First-principles data

At the HISS level, the (11-20) surface of Na3LaCl6 (R-3) (10.5 Å film) shows a calculated smallest direct gap of 6.361 eV.
At the r2SCAN+rVV10 level, the (010) face of Pb$_{3}$Zn$_{2}$S$_{2}$Te$_{3}$ (Cm) (thickness t = 4.1 Å) shows a calculated smallest direct gap of 1.934 eV.
According to HSE06 hybrid DFT, a (010) film of Al2BAs3 (about 11 Å thick (on the ordered crystal's own axes), with P for the outermost As) has a calculated smallest direct gap of 1.508 eV.
At the r2SCAN meta-GGA level, the (110) face of SrYAgSSe$_{2}$ (Cmcm) (thickness t = 7.8 Å) shows a calculated smallest direct gap of 2.283 eV.
According to N12, MgHg$_{2}$S$_{3}$ (Cmc2$_{1}$) has a calculated smallest direct gap of 1.010 eV.
According to HSE12s, the (010) face of In$_{2}$ZrF$_{6}$ (C2/m) (thickness t = 3.9 Å) has a calculated smallest direct gap of 4.731 eV.
At the HISS level, the (11-20) surface of GaAlBi2 (R3m) (9.0 Å film) shows a calculated smallest direct gap of 1.017 eV.
According to optB86b-vdW, the (10$\bar{1}$0) face of YAgSe$_{2}$ (P$\bar{3}$m1) (thickness t = 13.9 Å) has a calculated smallest direct gap of 1.018 eV.
According to HISS, the (11-20) surface of CaAgF3 (R3c) (5.9 Å film) has a calculated smallest direct gap of 5.321 eV.
According to sX-LDA, the (110) face of Rb$_{2}$PdCl$_{3}$I (Amm2) (thickness t = 10.3 Å) has a calculated smallest direct gap of 2.150 eV.
According to HSE06 hybrid DFT, AgGaSTe (Cc) has a calculated smallest direct gap of 1.571 eV.
According to DFT (PBEsol), the (110) face of Mg$_{2}$NF (I4$_{1}$/amd) (thickness t = 8.9 Å) has a calculated smallest direct gap of 0.776 eV.
According to DFT-LDA, the (10$\bar{1}$0) face of hexagonal indium nitride (thickness t = 12.3 Å) has a calculated smallest direct gap of 0.189 eV. In experiments on bulk InN (P63mc), the band gap is 0.7 eV (photoluminescence).
According to r2SCAN meta-GGA, Ca2GaGeAs (P21/m) (remark: doubtful: the gap is so narrow that the bands may be crossed or inverted) has a calculated smallest direct gap of 0.740 eV.
At the DFT (PBEsol) level, the (100) face of tetragonal cesium strontium chloride (thickness t = 3.9 Å) shows a calculated smallest direct gap of 4.272 eV.
At the TASK level, the (001) surface of Pb2SeTe (I41/amd) (9.4 Å film) shows a calculated smallest direct gap of 1.247 eV. As measured, bulk PbSe0.5Te0.5 (alloy, Fm-3m) has a band gap of 0.3 eV (300 K, optical gap).
At the HSEsol level, the (010) face of Y$_{3}$Sc$_{2}$InN$_{6}$ (Cmmm) (thickness t = 14.2 Å) shows a calculated smallest direct gap of 1.293 eV.
According to HISS, H2InPO5 (P-1) has a calculated smallest direct gap of 6.832 eV.
According to optB88-vdW, a 2D sheet of ordered Hf$_{0.6}$Zr$_{0.4}$S$_{0.2}$Se$_{1.8}$ (Cm) (2 layers thick) has a calculated smallest direct gap of 0.557 eV.
According to TASK, the (110) face of TiSiC$_{2}$ (Pmc2$_{1}$) (thickness t = 11.4 Å) has a calculated smallest direct gap of 1.393 eV.
According to r2SCAN meta-GGA, the (110) face of HgGeSb$_{2}$ (I$\bar{4}$2d) (thickness t = 11.2 Å) has a calculated smallest direct gap of 0.427 eV.
At the optB88-vdW level, a sheet of AlCl3 (R-3) (4 layers) shows a calculated smallest direct gap of 5.605 eV.
According to HSE06 hybrid DFT, the (11$\bar{2}$0) face of CuCoS$_{2}$ (R$\bar{3}$m) (thickness t = 8.3 Å) has a calculated smallest direct gap of 1.470 eV.
According to HISS+SOC, the (100) face of In$_{2}$TeS$_{4}$ (I4/m) (thickness t = 10.9 Å) has a calculated smallest direct gap of 2.882 eV.
At the HSE06 hybrid DFT level, the (001) face of barium chromate (Cmcm) (thickness t = 15.9 Å) shows a calculated smallest direct gap of 3.969 eV. When bulk BaCrO4 (Pnma) is measured, the optical gap is 2.63 eV (at an unstated temperature).
According to DFT-LDA, the (010) face of K$_{3}$BiO$_{4}$ (P$\bar{1}$) (thickness t = 12.3 Å) has a calculated smallest direct gap of 1.302 eV.
At the HSE12s level, the (100) face of ordered ZnS$_{0.4}$Te$_{0.6}$ (I$\bar{4}$m2) (thickness t = 6.2 Å) (remark: doubtful: the cells may differ in a second way, such as a distortion that only some of them made, so their differences needn't come from the stated change) shows a calculated smallest direct gap of 2.326 eV.
According to TASK, MgBe$_{2}$Se$_{3}$ (Cc) has a calculated smallest direct gap of 4.398 eV.
According to DFT (PBEsol), the (010) face of ordered In$_{0.5}$Ga$_{0.5}$S (P2$_{1}$/m) (thickness t = 11.0 Å) has a calculated smallest direct gap of 1.452 eV.
At the HSE06 hybrid DFT level, a thin (100)-oriented layer of BaCdBiF (about 9 Å thick, orientation given in the ordered crystal's axes, with phosphorus in place of the outermost bismuth) shows a calculated smallest direct gap of 0.960 eV.
According to HSE06 hybrid DFT, the (010) surface of BeZn3SeTe3 (Cm) (10.3 Å film) has a calculated smallest direct gap of 2.736 eV.
At the HSE06 hybrid DFT level, the (001) face of ordered PbS$_{0.25}$Se$_{0.75}$ (P2$_{1}$/m) (thickness t = 12.1 Å) shows a calculated smallest direct gap of 1.576 eV.